DFT results

the Ti₃PbO₇ (011) surface (space group P2₁/m) was studied in r²SCAN, where its surface energy equals 0.70 J/m2.

Within r²SCAN+rVV10, HfTe3 (space group P21/m) is found to have a spin polarisation of the current, negative for the minority spin of 0.00 %, a root-mean-square Fermi velocity of 6.90 10⁵ m/s, a lowest plasma frequency of any direction of 0.79 eV, a resistivity times mean free path of 30.0 10⁻¹⁶ Ω m², a resistivity times mean free path, along the best axis of 13.7 10⁻¹⁶ Ω m² and a resistivity times mean free path, along the worst axis of 320.0 10⁻¹⁶ Ω m².

Within PBEsol, the (11-22) surface of Hf5Ir3B (space group P63/mcm) is found to have a work function of 4.00 eV.

Within r²SCAN+rVV10, KGeSb (space group R3̄m) is found to have a magnetic moment of 0.00 μB/atom.

the Ga₂Be₂O₅ (100) surface (space group Ima2) was studied in r²SCAN, where its surface energy equals 1.14 J/m2.

Within HSE06, on the structure from r²SCAN+U, of the electrons alone, at long wavelengths, SnTiCu₂Na₄O₈ (space group P1̄) is found to have a refractive index of 1.944 and a birefringence of 0.368.

Within Boltzmann equation in PET-MAD, on a structure that the potential relaxed and DFT didn't, Lu2YN3 (space group Immm) (temperature: 300, grain: 50) is found to have a mean lattice thermal conductivity in grains of 50 nm at 300 K by the Boltzmann equation in a learned potential of 7.90 W/(m K).

Within r²SCAN+rVV10, AgAlGeO4 (space group I-4) is found to have a magnetic moment of 0.00 μB/atom.

Within a learned potential, quasi-harmonic to first order, on a structure that the potential relaxed and DFT didn't, Al₆MgSiSb₈ (space group P4̄2m) is found to have a thermal expansion along c at 300 K by a learned potential of 4.0 10⁻⁶/K.

Within r²SCAN with independent particles and HSE06's gap, at 589 nm, NaScTi2O6 (space group R-3) (gap: HSE06, wavelength: 589, thickness: 500) is found to have a refractive index at 589 nm, if that lies below the direct gap of 1.98 and a birefringence at 589 nm, if that lies below the direct gap of 0.332.

the cubic SnTe (210) surface was studied in r²SCAN+rVV10, where its surface energy equals 0.39 J/m2.

NbTi₂Se (space group P4/nmm) was studied in r²SCAN (remark: the magnetic order is undecided), where its magnetic moment equals 0.00 μB/atom.

ReDy₆O₁₂ (space group R3̄) was studied in r²SCAN (remark: 4f moments left out; the magnetic order is undecided), where its largest atomic moment equals 0.46 μB, its magnetisation equals 0.05 T and its lead of parallel spins over the best other order equals 0.0 meV per magnetic atom.

Bi₅Ge₂O₁₂ (space group C2/m) was studied in r²SCAN, with independent particles, where its film's extinction coefficient k at 365 nm equals 0.32 and its film's refractive index n at 365 nm equals 2.77.

TaMg₂N₃ (space group Cmc2₁) was studied in r²SCAN, where its static dielectric constant equals 9.3.

Within r²SCAN+rVV10, Li2AlB2 (space group R-3m) is found to have a density of 1.68 g/cm³, an energy above competing phases of 123 meV/atom, a cohesive energy of 4.02 eV/atom and a states at Fermi level of 0.25 per eV per atom.

Within r²SCAN+rVV10, NiNb₄P (space group P4/mcc) is found to have a bulk modulus of 210 GPa.

Within r²SCAN+rVV10, osarsite (OsAsS) (space group P2₁/c) is found to have a volume of 16.3 Å³/atom.

ordered Na₀.₅Li₀.₅N (space group Pnma) was studied in r²SCAN, where its largest atomic moment equals 0.33 μB, its magnetisation equals 0.00 T and its lead of parallel spins over the best other order equals -109 meV per magnetic atom.

Within r²SCAN, Pd2AuBe3 (space group P-3m1) is found to have a bulk modulus of 176 GPa.

Within r²SCAN, the (100) surface of wurtzite-derived Mg2SbN3 (space group Cmc21) is found to have an ionization potential of 5.06 eV.

Within r²SCAN+U, Ni4MnO5 (space group R-3m) is found to have a lead of parallel spins over the best other order of -105 meV per magnetic atom.

AgIn5Se8 (space group P-42m) was studied in r²SCAN+rVV10, where its volume equals 28.3 Å³/atom. Experimentally, it has a volume of 27.86 Å³/atom (diffraction).

Within r²SCAN, Si4BC4P (space group R3m) is found to have a magnetic moment of 0.00 μB/atom.